First-principles data

## Co2WCl7 (P2/c)
r2SCAN+U+rVV10 results
atomic volume: 25.9 Å³/atom

## PbFCl-type yttrium oxide chloride
DFT-HSE06 results
calculated electronic band gap: 6.45 eV

## Na3AlP2 (Ibam, no. 72)
DFT-r2SCAN results
atomic volume: 22.3 Å³/atom
experiment: volume 22.63 Å³/atom (diffraction)

## Sc4Zr3O12 (scandium zirconate) (R3, no. 146)
DFT-r2SCAN results
calculated direct band gap: 4.64 eV

## Hf9Zr4Fe23 (Amm2)
DFT-r2SCAN results
magnetic moment: 1.16 Bohr magnetons per atom

## Nb9Se (P4/m, no. 83)
r2SCAN+rVV10 results
mass per unit volume: 8.61 g/cc
energy of cohesion: 6.47 eV per atom
Fermi-level density of states: 0.932 per eV per atom

## GdGaF6 (R-3, no. 148)
DFT-r2SCAN results
atomic volume: 15.1 Å³/atom

## CuBe2 (Fd-3m, no. 227)
DFT-r2SCAN results
modulus of rigidity: 140.8 GPa
Young's modulus: 319 GPa

## K2Te5 (Cmcm, no. 63)
r2SCAN+rVV10 results
mass per unit volume: 4.63 g/cc
energy relative to competing phases: -4 meV atom⁻¹
energy of cohesion: 2.67 eV per atom

## NaCaP (F-43m)
DFT-PBE results
mass per unit volume: 2.00 g/cc
energy of cohesion: 2.99 eV per atom

## UBr3Cl (Imm2, no. 44)
r2SCAN+rVV10 results
mass per unit volume: 5.75 g/cc
energy relative to competing phases: 8 meV atom⁻¹
energy of cohesion: 4.10 eV per atom

## Ba3SrHfSb2Se3 (R3m)
DFT-HSE06 results
calculated electronic band gap: 0.16 eV

## CaMnO2 (Pmmn, no. 59)
r2SCAN+U results
maximum on-site magnetic moment: 4.25 Bohr magnetons
saturation magnetisation μ_0M_s: 0.00 T
energy change from FM to the most stable non-FM ordering: -22 meV per magnetic atom

## LiBaBi (P-6m2, no. 187)
DFT-r2SCAN results
formation energy from the elements: -0.98 eV per atom

## BaSb2O6 (barium metaantimonate) (P-31m, no. 162)
DFT-r2SCAN results
calculated direct band gap: 3.93 eV

## Mg2NbNiB4 (R-3m, no. 166)
DFT-r2SCAN results
atomic volume: 10.9 Å³/atom

## KCuO2 (potassium cuprate(III)) (Cmcm, no. 63)
DFT-PBE results
mass per unit volume: 3.05 g/cc
energy of cohesion: 3.68 eV per atom

## BeSiF6 (Fm-3m, no. 225)
r2SCAN0 results
calculated electronic band gap: 12.15 eV

## Rb2NaIrF6 (Fm-3m)
DFT-HSE06 results
calculated electronic band gap: 4.58 eV

## Be (beryllium) (Pnma, no. 62)
DFT-r2SCAN results
magnetic moment: 0.00 Bohr magnetons per atom

## BaAc2P2 (P4/nmm)
DFT-r2SCAN results
maximum on-site magnetic moment: 0.09 Bohr magnetons
saturation magnetisation μ_0M_s: 0.01 T
spin polarization ratio at the Fermi energy (absolute value): 11 %
energy change from FM to the most stable non-FM ordering: 112.7 meV per magnetic atom

## ZnNH (zinc imide) (Cc, no. 9)
DFT-r2SCAN results
atomic volume: 10.4 Å³/atom

## NaLaSn (Pnma, no. 62)
DFT-r2SCAN results
magnetic moment: 0.00 Bohr magnetons per atom

## ThI2Cl2 (C2/m)
DFT-HSE06 results
calculated electronic band gap: 3.70 eV

## K4Nb4V2O17 (Cm, no. 8)
DFT-r2SCAN results
calculated direct band gap: 2.30 eV

## Mg2CoMnO4 (P2, no. 3)
r2SCAN+U results
atomic volume: 9.8 Å³/atom

## NaLi2TaTe4 (P-42m)
DFT-HSE06 results
calculated direct band gap: 2.69 eV

## LaVO3 (I4/mcm)
r2SCAN+U results
calculated direct band gap: 1.37 eV

## Rb2NaLuF6 (Fm-3m, no. 225)
DFT-HSE06 results
calculated direct band gap: 8.76 eV

## CuBePdS3 (P4_2mc, no. 105)
DFT-r2SCAN results
formation energy from the elements: -0.62 eV per atom

## Cs2PbF6 (P63mc)
DD-r2SCANH with spin-orbit coupling results
energy by which the lowest direct gap exceeds the band gap with the DD-r2SCANH functional: 0.00 eV

## Mg4ReN5 (I4, no. 79)
DFT-r2SCAN results
mass per unit volume: 5.74 g/cc
energy relative to competing phases: 36 meV atom⁻¹
energy of cohesion: 4.61 eV per atom